First-principles data

We ran rVV10 on ZrMo$_{3}$Te$_{8}$ [Pm] and found that its a-axis length is 6.648 Å, its unit-cell parameter b is 3.583 Å, its unit-cell parameter c is 13.75 Å, its theoretical density is 7.111 g/cm^3, its mean nearest-neighbour distance is 2.804 Å and its β (conventional cell) is 93.60 °.

We ran LDA+U on BaCu2O2 [I41/amd] and found that its volume per atom is 16 A^3/atom. As measured, it has a volume of 16.48 Å³/atom (diffraction).

We ran PBEsol on In$_{3}$Al$_{3}$N$_{5}$P [P3m1] (-0.75% biaxial strain in the (0001) plane) and found that its energy difference ΔE with respect to the unstrained lattice is 1.329 meV per atom and its average of the two in-plane principal stresses (tension taken as positive) is -1.804 GPa.

We ran B3LYP on B1 aluminum nitride and found that its calculated lowest direct band-gap energy E$_{dir}$ is 7.638 eV. Measurements on AlN (F-43m) find a smallest direct gap of 5.93 eV (film, spectroscopic ellipsometry).

We ran PBE on Mn2FeAs3 [Pm] and found that its E$_{f}$ is -0.2 eV/atom.

We ran PW91 on Zr4AlN3 [P63/mmc] and found that its density of states within about 0.4 eV of the Fermi energy is 0.269 states/eV per atom.

We ran HSE06@PBE on ilmenite-type LiTaO3 [R-3] and found that its calculated band gap is 6.2 eV. In experiments on LiTaO3 (R3c), the band gap is 4.7 eV.

We ran PET-MAD-S 1.6 (machine-learned potential) on tetragonal BaTiO3 [P4mm] (-0.75% biaxial strain in the (001) plane) and found that its energy difference ΔE with respect to the unstrained lattice is 1.269 meV per atom and its average of the two in-plane principal stresses (tension taken as positive) is -2.072 GPa.